- TiAl (space group R-3m, #166): EAM (force field) volume 17.5 Å³ per atom
- wurtzite ZnTe (space group P63mc): PBE+D3(BJ) volume 28.5 Å³ per atom; vs expt.: volume = 27.59 Å³/atom (diffraction)
- LiNbSe3 (space group R-3c): PET-OMAD-S (machine-learned potential) volume 22.0 Å³ per atom
- GeSiO4 (space group Imm2), at 5 GPa: rigid-ion Morse (force field) volume 17.5 Å³ per atom